* K2NaBP2 (C2/m, no. 12): r2SCAN meta-GGA calculated largest eigenvalue gap in the neighborhood of the Fermi level 2.132 eV, calculated gap between the highest occupied and lowest unoccupied levels 2.132 eV
* MgAg2In (Fm-3m), (110) surface, 7.0 Å film: MS-B86bl (remark: doubtful: it includes the strain energy of another functional's geometry) specific surface energy 0.7 J m⁻²
* KNa2Au3As2 (R-3m, no. 166), neutral vacant As site (Vac_As), 32-atom cell, from the pure elements: GGA-PBEsol formation energy E_f 1.7 eV
* HfPtSi (P21/m), (010) surface, 7.8 Å film: GGA-PBEsol work function 4.6 eV
* Mg2Zn5O7 (R-3m, no. 166), Zn-site Al (Al_Zn) (site 2 of 3), 20% Al: SCAN0 calculated largest eigenvalue gap in the neighborhood of the Fermi level 0.462 eV, calculated gap between the highest occupied and lowest unoccupied levels 0.000 eV
* La8Zn (I4/mmm, no. 139): GGA-PBEsol calculated electronic band gap 0.0 eV
* HfZrTa2Si2 (I4mm, no. 107): PET-OMat-S (machine-learned potential) Voigt–Reuss–Hill shear modulus 72.01 GPa, VRH-averaged elastic modulus E 187.1 GPa, elastic modulus C11 212.0 GPa, elastic modulus C12 173.2 GPa, elastic modulus C13 78.86 GPa, elastic modulus C33 314.0 GPa
* Hf3SnO8 (P-43m, no. 215): HSE06 hybrid DFT atomic volume 11 Å³/atom
* Ca2AsH (P4/nmm), (001) surface, 8.1 Å film: r2SCAN meta-GGA specific surface energy 0.6 J m⁻²
* MgGeO3 ilmenite(10-11) surface, 4.1 Å film: HSE06 hybrid DFT calculated smallest direct gap 4.726 eV [experimental value: bulk MgGeO3 (Pbca): optical gap 5.68 eV (polycrystal, 295 K, diffuse reflectance)]
* CaSnGeP2 (R3m): HSE06 hybrid DFT (remark: doubtful) index of refraction n for 589 nm light 4.365
* Ag3Au3O4 (R-3m, no. 166): GGA-PBEsol atomic volume 16 Å³/atom
* Au2Sn2Sb(010) surface (Cmc2_1, no. 36), 6.3 Å film: GGA-PBEsol work function 4.4 eV
* Rh2ZnSn4(10-11) surface (R-3m, no. 166), 11.1 Å film: GGA-PBEsol specific surface energy 0.9 J m⁻²
* Ba5SnS6(010) surface (C2/m, no. 12), 13.3 Å film: r²SCAN+SOC (remark: doubtful: it includes the strain energy of another functional's geometry) specific surface energy 0.6 J m⁻²
* NbW4Mo5(101) surface (P4/mmm, no. 123), 9.3 Å film: GGA-PBEsol N(E) within ~0.2 eV of EF 0.837 states/eV per atom
* Pd12CuSn3 (P4/mmm, no. 123), Sn-site Ga (Ga_Sn) (site 1 of 2), 1 in 6: r²SCAN+SOC (remark: doubtful: it includes the strain energy of another functional's geometry) substitutional energy 0.2 eV
* PtCd2Ag2 (Cm, no. 8): HSE06 hybrid DFT atomic volume 18 Å³/atom
* rock salt CaPo: GAM polycrystalline longitudinal sound velocity 3.034 km/s, transverse wave speed cT in a polycrystalline solid 1.761 km/s, Debye temperature (elastic) 173.7 K
* In4Se3S (Pm, no. 6), 2D form, 2 layers: DFT-LDA (remark: doubtful) conduction band minimum below the vacuum level 4.8 eV
* Ba2Zn2SeS3 (Pm, no. 6): GGA-PBEsol Voigt–Reuss–Hill shear modulus 14.73 GPa, VRH-averaged elastic modulus E 37.70 GPa, ΔH_mix relative to BaZnSe2 (P42/m) and BaZnS2 (P42/m) -0.230 meV atom⁻¹, polycrystalline Poisson's ratio ν (Hill average) 0.280, polycrystalline longitudinal sound velocity 3.535 km/s, transverse wave speed cT in a polycrystalline solid 1.955 km/s
* BaMg2AgZn (I4mm, no. 107), Ag-site Au (Au_Ag), 1 in 9: r2SCAN meta-GGA a 4.604 Å, c-axis lattice parameter 12.36 Å, average of the 5 shortest interatomic distances from the doping site 2.799 Å, ΔV_atom/V_atom -0.350 %
* CoNi3GeSi3 (Pmm2), Au substituting for Ni (10-fold site), 1 in 12: HSE06 hybrid DFT (remark: doubtful: it includes the strain energy of another functional's geometry) substitutional energy 1.8 eV
* gamma-Ge3N4, Ge-site Na (Na_Ge) (6-fold site), 1 in 12: r2SCAN meta-GGA substitutional energy 5.3 eV